Calculated properties

| Compound | Space group | System | Theory | Remark | Result | observed |
|---|---|---|---|---|---|---|
| Sc₂C | P-3m1 | - | DFT-PBEsol | - | N(E) within ~0.2 eV of EF 0.894 states/eV per atom; average electron speed at the Fermi level 2.161 10⁵ m/s; Drude plasma energy ħω_p averaged over directions 2.760 eV; Drude plasma frequency for light polarized in the basal plane 3.146 eV; ωp ∥ c 1.748 eV; ρ0λ averaged over transport directions 15.21 10⁻¹⁶ Ω m² | - |
| CrB-type NbB | Cmcm | - | DFT-PBE | - | minimum optical phonon frequency ω_min at the Γ point (imaginary modes negative) 220.0 cm-1 | - |
| TaAg₃ | Pm-3m | - | EAM (force field) | - | volume 17 Å³ per atom | - |
| A15 Nb₃Sn | - | +0.5% biaxial strain parallel to (001) | DFT-PBEsol | - | volume 18 Å³ per atom | unstrained Nb3Sn (Pm-3n): volume = 18.49 Å³/atom (diffraction) |
| wurtzite ZnO | P63mc | -2% uniaxial strain along [0001] | LDA+U | - | ΔE vs. the undeformed cell 2.293 meV atom⁻¹ | - |
| Zr2VCN2 | P3m1 | on the lattice of Ti2VCN2 | DFT-PBEsol | - | N(E) within ~0.2 eV of EF 0.302 states/eV per atom; Drude plasma energy ħω_p averaged over directions 5.477 eV; Drude plasma frequency for light polarized in the basal plane 5.233 eV; ωp ∥ c 5.936 eV; ρ0λ averaged over transport directions 10.55 10⁻¹⁶ Ω m²; ρλ figure of merit for basal-plane transport 11.11 10⁻¹⁶ Ω m² | - |
| AlB2-type HfB₂ | P6/mmm | - | DFT-PBEsol | - | elastic stiffness constant C33 474.9 GPa; elastic stiffness constant C44 277.6 GPa; maximum phonon frequency at Γ (simulation cell) 823.7 cm-1; Poisson's ratio (Voigt–Reuss–Hill average) 0.135; longitudinal wave speed cL in a polycrystal 7.311 km/s; vt (polycrystal) 4.751 km/s | Poisson's ratio = 0.12 (polycrystal) |
| chalcopyrite CuAlSe₂ | - | - | PET-OMAD-S (machine-learned potential) | - | VRH shear modulus G 26.61 GPa; modulus of elasticity (Hill average) 70.87 GPa; elastic stiffness constant C11 91.69 GPa; elastic stiffness constant C12 58.42 GPa; elastic stiffness constant C13 60.17 GPa; elastic stiffness constant C33 91.29 GPa | - |
| KN₃ | R-3m | - | AM05 | - | hole eff. mass (directional harmonic avg.) 2.379 m₀ | - |
| NiAs-type NiS | - | at 5 GPa | DFT-r2SCAN | - | e-ph resistivity at 300 K (I ∥ ab) 48.53 μΩ cm; phonon-limited electrical resistivity ρc at 300 K 25.26 μΩ cm; electron-phonon coupling strength λ 0.627; average distance an electron travels between collisions at 300 K 3.487 nm | - |
| fcc Ca | Fm-3m | under biaxial strain of +2% in the (111) plane, other dimensions fixed | DFT-PBEsol | - | ρλ figure of merit for c-axis transport 12.62 10⁻¹⁶ Ω m²; ΔE vs. the undeformed cell 4.178 meV atom⁻¹; direction-averaged in-plane stress σip (positive for tension) 0.821 GPa | - |
| ZrPdSi | F-43m | - | DFT-PBEsol | - | minimum optical phonon frequency ω_min at the Γ point (imaginary modes negative) 228.3 cm-1; directionally averaged lattice thermal conductivity κL at 300 K 25.55 W m-1 K-1; direction-averaged lattice contribution to the thermal conductivity at 300 K with every element isotopically pure 26.77 W m-1 K-1 | - |
| BeZn2Cu3 | P-3m1 | - | LAK | - | N(E) within ~0.4 eV of EF 0.238 states/eV per atom | - |
| Hf₂TiN₃ | P-3m1 | - | DFT-PBEsol | - | electron-phonon resistivity at 300 K 18 μΩ cm | - |
| AlBNAs | R3m | - | DFT-PBEsol | - | formation energy -0.6 eV per atom | - |
| cubic GaSb | - | under uniaxial strain of -3% in the [001] direction | DFT-PBEsol | - | VRH shear modulus G 30.85 GPa; modulus of elasticity (Hill average) 77.70 GPa; ΔE vs. the undeformed cell 4.545 meV atom⁻¹; Poisson's ratio (Voigt–Reuss–Hill average) 0.259; longitudinal wave speed cL in a polycrystal 4.105 km/s; vt (polycrystal) 2.340 km/s | unstrained GaSb (F-43m): shear modulus = 34 GPa (polycrystal, 298 K), longitudinal speed of sound = 4.26 km/s (298 K), transverse speed of sound = 2.52 km/s; unstrained GaSb (sphalerite, F-43m): Young's modulus = 76 GPa; unstrained GaSb (zincblende, F-43m): Poisson's ratio = 0.31 |
| Mg₃PbS₄ | Pm-3m | - | DFT (LDA) | doubtful: it includes the strain energy of another functional's geometry | formation energy -1.2 eV per atom | - |
| γ-VH₂ | Fm-3m | - | DFT-PBE | - | N(E) within ~0.2 eV of EF 0.485 states/eV per atom; average electron speed at the Fermi level 3.365 10⁵ m/s | - |
| CaCdO2 | P4/mmm | - | DFT-PBEsol | - | bulk modulus 128 GPa | - |
| BN | P-6m2 | - | rev-vdW-DF2 | - | bulk modulus 139 GPa | BN (zinc blende, F-43m): bulk modulus = 400 GPa (300 K, adiabatic, derived from elastic constants) |
| AlB2-type TaB₂ | - | at 4 GPa | DFT-r2SCAN | - | electron-phonon resistivity at 300 K 10 μΩ cm | TaB2 (P6/mmm) at ambient pressure: resistivity = 14 μΩ cm |
| L12 TiRh₃ | - | using the HfRh₃ cell parameters | SCAN | - | N(E) within ~0.2 eV of EF 0.940 states/eV per atom; average electron speed at the Fermi level 3.918 10⁵ m/s | - |
| WMoC | I41md | - | DFT-PBEsol | - | electron-phonon resistivity at 300 K 21 μΩ cm | - |
| w-AlN | - | - | r2SCAN+D3(BJ) | - | hole eff. mass (directional harmonic avg.) 0.699 m₀ | - |
| Sn3STe2 | P-3m1 | - | DFT-PBEsol | - | volume 28 Å³ per atom | - |
| In2PAs | P3m1 | - | DFT-PBEsol | - | mass density 5.203 g/cm3; nearest-neighbor distance averaged over all atoms 2.572 Å; a 4.222 Å; unit-cell parameter c 6.939 Å; ⟨dNN⟩ (In site, 4-fold coordination) 2.591 Å | - |
| AuGaPAs | P3m1 | on the lattice of InGaPAs | PW91 | - | N(E) within ~0.2 eV of EF 0.835 states/eV per atom; average electron speed at the Fermi level 3.732 10⁵ m/s | - |
| zinc blende AlP | - | -1.6% biaxial strain parallel to (110) | DFT-PBEsol | - | volume 20 Å³ per atom | - |
| NaTlO₂ | R-3m | -3% biaxial strain parallel to (0001) | PET-MAD-S 1.6 (machine-learned potential) | - | volume 13 Å³ per atom | - |
| PbCl2 | Fm-3m | - | DFT-PBE | - | minimum optical phonon frequency ω_min at the Γ point (imaginary modes negative) 61.30 cm-1 | - |
| Ti2Mo2CN | I-4m2 | - | DFT-PBEsol | - | N(E) within ~0.2 eV of EF 0.798 states/eV per atom; VRH shear modulus G 96.57 GPa; modulus of elasticity (Hill average) 250.7 GPa; elastic stiffness constant C11 458.8 GPa; elastic stiffness constant C12 143.7 GPa; elastic stiffness constant C13 132.4 GPa | - |
| NaYSe₂ | R-3m | - | PW91 | - | effective mass of electrons 0.50 m₀ | - |